- chalcostibite CuSbS2 [Pnma]: r²SCANh ε∞ 10.2
- Pb₂V₂O₅(SeO₃)₂ [P1̄]: r²SCAN+rVV10 lattice parameter along the a axis 6.799 Å, unit-cell parameter b 7.141 Å, cell length c 9.776 Å, α 96.47 deg, angle between the a and c axes 93.35 deg, γ 95.53 deg
- vacancy-ordered double perovskite cesium hexabromostannate(IV): r2SCAN meta-GGA formation energy -1.45 eV atom⁻¹
- LaOs₄Sb₁₂ [Im3̄]: BLYP lattice parameter along the a axis 9.626 Å [experiment: a = 9.309 Å (filled skutterudite, powder X-ray diffraction)]
- C40 vanadium disilicide [P6₄22]: HSEsol lattice parameter along the a axis 4.488 Å, cell length c 6.280 Å [experiment: a = 4.56, c = 6.36 Å (C40)]
- hexagonal phosphoric anhydride: MS2 (remark: it relaxed far from the starting structure) formation energy -1.98 eV atom⁻¹ [experiment: formation enthalpy -713.2 kcal/mol (hexagonal (H form), 298 K)]
- tetrapotassium hexaniobate [Pna2₁], using the r²SCAN-relaxed structure: PBE0 calculated band-gap energy 5.08 eV [experiment: band gap 3.4 eV (layered structure)]
- Ba₂BiInSe₅ [Cmc2₁], structure from r2SCAN with the rVV10 vdW correction: r²SCANh calculated band-gap energy 1.90 eV [experiment: band gap 1.4 eV]
- EuZnGeS₄ [Fddd]: r2SCAN meta-GGA formation energy -1.12 eV atom⁻¹
- A15 trivanadium silicide [Pm3̄n]: HSE06 hybrid DFT bulk modulus K 212 GPa [experiment: bulk modulus 176 GPa (300 K)]
- PdCrO₂ [R3̄m]: RPBE lattice parameter along the a axis 2.973 Å, cell length c 18.416 Å [experiment: a = 2.923, c = 18.093 Å (delafossite, 300 K, hexagonal setting, synchrotron X-ray powder diffraction)]
- MnSiO3 [P21/c]: r²SCAN+U second-order elastic constant C33 119 GPa, second-order elastic constant C44 56.7 GPa, second-order elastic constant C66 55.7 GPa
- CuAs2O4 [P42/mbc]: SCAN shear modulus (isotropic average) 17.3 GPa, Young's modulus (isotropic average) 45.3 GPa, polycrystalline Poisson's ratio ν 0.306, second-order elastic constant C11 39.4 GPa, second-order elastic constant C12 31.3 GPa, second-order elastic constant C13 20.8 GPa
- Ta [Im-3m]: optB86b-vdW shear modulus (isotropic average) 64.6 GPa, Young's modulus (isotropic average) 175 GPa, polycrystalline Poisson's ratio ν 0.358, second-order elastic constant C11 277 GPa, second-order elastic constant C12 169 GPa, second-order elastic constant C13 169 GPa [experiment: shear modulus 70 GPa, Young's modulus 186 GPa (bulk), Poisson's ratio 0.34 (bcc, 298 K), C11 260.2 GPa (bcc, 298 K), C12 154.5 GPa (bcc, 298 K)]
- Ba₃P₃O₁₀Cl [Pca2₁]: HSE06+D3 calculated band-gap energy 7.20 eV
- spinel manganous ferrite [Fd3̄m]: rev-vdW-DF2 bulk modulus K 158 GPa [experiment: bulk modulus 185 GPa (spinel)]
- Magnéli phase tetravanadium heptoxide: rev-vdW-DF2 magnetization M 0.55 μB/atom
- spinel cadmium thiochromite [Fd3̄m]: revPBE ε∞ 9.85 [experiment: electronic permittivity 6.9 (295 K, far-infrared spectra)]
- Sc₅Ge₃ [P6₃/mcm]: HSE06+D3 formation energy -1.01 eV atom⁻¹
- Tl4CdI6 [P4/mnc]: PBE0 average volume per atom 39.9 A^3/atom [experiment: volume 37.20 Å³/atom (293 K, diffraction)]
- magnesite (MgCO3) [R-3c]: rVV10 shear modulus (isotropic average) 66.9 GPa, Young's modulus (isotropic average) 167 GPa, polycrystalline Poisson's ratio ν 0.252, second-order elastic constant C11 254 GPa, second-order elastic constant C12 73.8 GPa, second-order elastic constant C13 59.6 GPa [experiment: shear modulus 67.93 GPa (calcite type, 298 K, Hill average of single-crystal stiffnesses, ultrasonic pulse), Young's modulus 169.7 GPa (magnesite), Poisson's ratio 0.247 (magnesite), C11 259 GPa (magnesite, 298 K), C12 75.6 GPa (magnesite, 298 K), C13 58.8 GPa (magnesite, 298 K)]
- B1 lead monoselenide: r²SCAN+D4 shear modulus (isotropic average) 30.3 GPa, Young's modulus (isotropic average) 76.1 GPa, polycrystalline Poisson's ratio ν 0.257, second-order elastic constant C11 133 GPa, second-order elastic constant C12 11.5 GPa, second-order elastic constant C13 11.5 GPa [experiment: shear modulus 25.4 GPa, Young's modulus 64.3 GPa (polycrystal, resonant ultrasound spectroscopy), Poisson's ratio 0.291 (isotropic average of measured elastic constants), C11 123.7 GPa (rock salt, 298 K), C12 19.8 GPa (rock salt, 195.8 K)]
- potassium trihydrogen selenite [Pbcn], structure from r2SCAN with the rVV10 vdW correction: LC-ωPBE calculated lowest direct bandgap 11.68 eV [experiment: optical gap 4.9 eV (single crystal, 298 K, approximate value, optical absorption edge)]
- spinel ZnCr2S4 [Fd-3m]: MS2 bulk modulus K 98 GPa [experiment: bulk modulus 96 GPa (300 K, synchrotron powder XRD in a diamond anvil cell with helium)]
- FeB-type hafnium monosilicide: PBE0 lattice parameter along the a axis 6.881 Å, unit-cell parameter b 3.772 Å, cell length c 5.226 Å [experiment: a = 6.889, b = 3.772, c = 5.223 Å (diffraction, on the paper's own axes)]
- LaPt [Cmcm]: vdW-DF2 formation energy -1.43 eV atom⁻¹ [experiment: formation enthalpy -199 kJ/mol (298 K, high temperature calorimetry)]
- caesium silver indium chloride double perovskite: DFT (PBEsol) formation energy -1.45 eV atom⁻¹
- BaV6O11 [P63/mmc]: BLYP site-resolved spin magnetic moment of V 1.34 μB
- neodymium tetraboride [P4/mbm]: BEEF-vdW lattice parameter along the a axis 7.237 Å, cell length c 4.123 Å [experiment: a = 7.219, c = 4.102 Å (tetragonal)]
- C14 TiCr2 [P63/mmc]: r²SCAN+D4 formation energy 0.10 eV atom⁻¹
- half-Heusler titanium nickel stannide: PET-OMat (a learned potential that was trained on PBE), at its own relaxed structure and not DFT's average volume per atom 17.5 A^3/atom [experiment: volume 17.44 Å³/atom (diffraction)]
- BiTeCl [P63mc]: vdW-DF2 formation energy -0.70 eV atom⁻¹ [experiment: formation enthalpy -0.571 eV per atom (give or take 0.023, at 298 K, from vapour pressures)]